Calculated properties

formula	space group	case	theory	result	measured
4H-zinc sulphide	-	-	DFT-r2SCAN	magnetic moment 0.0 μB per atom	-
ordered ZnTe0.25Se0.5S0.25	I-42m, tetragonal	-	r2SCAN+rVV10	D_calc 5.25 g/cm^3; signed distance to the hull of all other phases (positive above) 20 meV atom⁻¹; crystal binding energy relative to isolated atoms 2.99 eV per atom	-
stannite Cu2ZnGeS4	I-42m	-	DFT-HSE06	magnetic moment 0.0 μB per atom	-
L12 NbRu3	Pm-3m, cubic	-	phonons alone in r2SCAN, at 300 K	electron mean free path λ at 300 K (r2SCAN) 4.8 nm	-
AgSn2Sb3	P-3m1	-	DFT-r2SCAN	volume 27 A^3/atom	-
magnesium chromate	Cmcm, orthorhombic	(010) face, treated as non-magnetic	DFT-r2SCAN	surface formation energy 0.7 J m⁻²	-
BaGa2Se6Si	P1, triclinic	-	strained cells' levels (r2SCAN, without spin-orbit coupling)	deformation potential constant E1 for electrons 2.3 eV	-
dolomite-type BaTi(BO3)2	R-3	-	DFT-r2SCAN	calculated EP at the smallest direct gap 0.00 eV	-
MnFeGe2	P21	double counting: fixed, bands: r2scan, kelvin: 600	r2SCAN+DMFT at 600 K with a fixed double counting	relative change in resistivity for a tenfold reduction in the assumed scattering rate 2 %; electronic thermal conductivity κe in the paramagnetic state at 600 K from DMFT 5.9 W m-1 K-1	-
CuNiO12V4	P-1, triclinic	-	r2SCAN+U	rigidity modulus 37 GPa; Young's modulus of elasticity 92 GPa	-
Al12W	Im-3, cubic	-	DFT-r2SCAN	magnetic moment 0.0 μB per atom	-
Ba2HfS4	I4/mmm, tetragonal	(110) face	DFT-r2SCAN	surface formation energy 0.5 J m⁻²	-
MgCdSi2As4	I-4	-	Meep, on r2SCAN with the gap of HSE06	dense L/S contrast of the mask 93.1 %; two-pitch best-focus delta of the mask 8.4 nm	-
ordered AgIn0.5Al0.5SeS	C2, monoclinic	-	Boltzmann equation in r2SCAN	relative coherence contribution to the lattice thermal conductivity at 300 K (BTE, r2SCAN) 21.07 %; highest-to-lowest directional ratio of lattice thermal conductivity κl at 300 K obtained by solving the BTE with r2SCAN force constants 1.43; lowest principal lattice thermal conductivity at 300 K from the phonon Boltzmann equation with r2SCAN force constants 0.45 W m-1 K-1; mean phonon Γ/ω at 300 K (r2SCAN BTE) 5.16 %; r2SCAN direction-averaged lattice thermal conductivity κL at 300 K 0.534 W m-1 K-1	-
gamma-calcium sulfate	P6222, hexagonal	(11-20) face	DFT-r2SCAN	surface formation energy 0.4 J m⁻²	-
Cu2Te4Tl2Zr	C222, orthorhombic	-	perturbation theory (r2SCAN)	high-frequency dielectric constant used as input to AMSET 10.6	-
ordered In0.75Ga0.25N	Cm, monoclinic	-	DFT-r2SCAN	high-frequency dielectric constant ε∞ 8.22; frequency of the lowest-lying optic mode at the zone centre 90 cm^-1; highest Γ-point phonon frequency including LO–TO splitting 636 cm^-1; largest principal static dielectric constant 14.0	-
double perovskite YNMO	-	-	DFT-r2SCAN	volume 11 A^3/atom	-
CsNdTe3Zn	Cmcm, orthorhombic	temperature: 300	r2SCAN+rVV10	κL along c at 300 K (r2SCAN-BTE) 0.87 W m-1 K-1	-
Mo2RuSe4	P-1, triclinic	(101) face	DFT-r2SCAN	surface formation energy 0.4 J m⁻²	-
FeSi-type AlPd	-	-	DFT-r2SCAN	D_calc 7.70 g/cm^3; signed distance to the hull of all other phases (positive above) -92 meV atom⁻¹; crystal binding energy relative to isolated atoms 4.77 eV per atom; Fermi-level density of states 0.25 per eV per atom	AlPd (rhombohedral, R-3): density 7.75 g/cm³ (298 K, X-ray density, X-ray diffraction)
zinc-blende CdTe	F-43m	-	r2SCAN with independent particles and G0W0's gap, at long wavelengths	independent-particle birefringence Δn in the long-wavelength limit 0.000; static refractive index in the independent-particle approximation 2.62	refractive index 2.7 (zincblende, 298 K)
Ga2In3Sr3	Cmcm, orthorhombic	-	DFT-r2SCAN	spin polarization of the current (negative for minority spin) 0.00 %; ħω_p (minimum over directions) 2.05 eV; intraband plasma frequency maximised over crystal directions 3.49 eV; ρ0λ 39.9 10⁻¹⁶ Ω m²; best-axis ρλ product 22.2 10⁻¹⁶ Ω m²; resistivity–mean free path product along the least favorable axis 67.7 10⁻¹⁶ Ω m²	-
sodium cerium molybdate	I-4, tetragonal	-	r2SCAN+U	volume 14 A^3/atom	-
CuGd3O6	P-1, triclinic	element: Gd	a learned potential, harmonic, on a structure that the potential relaxed and DFT didn't	lowest Γ-point optical phonon frequency from a machine-learned potential (negative if imaginary) 76 cm^-1; ω_max(Γ) (MLIP, no LO-TO splitting) 616 cm^-1; phonon ω_min over cell-doubling q (ML potential, < 0 if imaginary) -33 cm^-1; wavenumber of the largest imaginary mode from a machine-learned force field (written as negative, 0 if absent) -33 cm^-1; upper limit of the phonon spectrum predicted by an ML potential 636 cm^-1	-
In5La3O12	Pm, monoclinic	-	r2SCANh	calculated band gap Eg 3.4 eV	-
IrMgO4	Cmmm, orthorhombic	-	DFT-r2SCAN	magnetic moment 0.2 μB per atom	-
Ca3Pd	Pnma	-	r2SCAN, from the Fermi surface	⟨ħω_p⟩ 2.66 eV	-
Cu7O19V6	P-1, triclinic	-	r2SCAN+U	maximum on-site magnetic moment 0.66 μ_B; magnetic polarization J 0.00 T; energy advantage of parallel spin alignment over the best alternative arrangement -4 meV per magnetic atom	-
K2CO3	P63/mmc	-	DFT-r2SCAN	volume 16 A^3/atom	K2CO3 (P21/c): volume 15.71 Å³/atom (diffraction)
ordered Hg0.5Cd0.5Se0.5S0.5	R3m, rhombohedral	-	r2SCAN, from the elastic constants	polycrystalline P-wave velocity VP 3.41 km s⁻¹; transverse elastic wave velocity vt of the polycrystalline material 1.54 km s⁻¹; elastic Debye temperature 169 K	-
LiMnO4Ti	P4322, tetragonal	-	DFT-r2SCAN	bulk elastic modulus 124 GPa	-